At the PBEsol level, Mg3SeTe2 in No. 156 shows a computed smallest direct gap of 1.785 eV.
At the SevenNet-0 (machine-learned potential) level, AuAlAsCl in R3m shows a volume of 24.8 Å³ per atom.
At the rev-vdW-DF2 level, ScGe2SbS5 in No. 156 shows a density of 4.080 g/cm³, a mean distance to the nearest neighbour of 2.628 Å, a lattice constant a of 3.808 Å, a lattice constant c of 15.31 Å and a mean distance from the S site to its first shell of neighbours of 2.705 Å.
According to PBE+D3(BJ), Bi2S in No. 164 has a density of states within about 0.4 eV of the Fermi level of 0.368 states/eV per atom.
At the r2SCAN+D3(BJ) level, Cd2AsBr in P3m1 (remark: doubtful: it includes the strain energy of another functional's geometry) shows a formation energy of -0.45 eV per atom.
At the MACE-MPA-0 (machine-learned potential) level, AlCNi3 in Pm-3m shows a volume of 10.7 Å³ per atom.
According to optB88-vdW, mercury (Hg) in No. 191 has a density of states within about 0.4 eV of the Fermi level of 0.158 states/eV per atom.
According to PBEsol, NbAlC2 in No. 123 has a computed band gap of 0.00 eV.
At the PET-OMAD-S (machine-learned potential) level, ZrSiC2 in No. 156 (remark: without LO-TO splitting) shows a highest zone-center phonon of 805 cm⁻¹.
In the lab, unstrained CuNbO3 (C2/m) shows a band gap of 2.0 eV. According to B3LYP, CuNbO3 in No. 167 (under uniaxial strain of -3% in the [11-20] direction) has a computed band gap of 1.53 eV.
At the PET-OMat-S (machine-learned potential) level, KSbN2O8 in No. 148 shows a volume of 12.3 Å³ per atom.
At the PBEsol level, wurtzite lithium fluoride (ε_biax = -1% in the (0001) plane) shows an energy relative to the unstrained cell of 0.729 meV/atom and a mean in-plane stress, positive in tension of -0.819 GPa.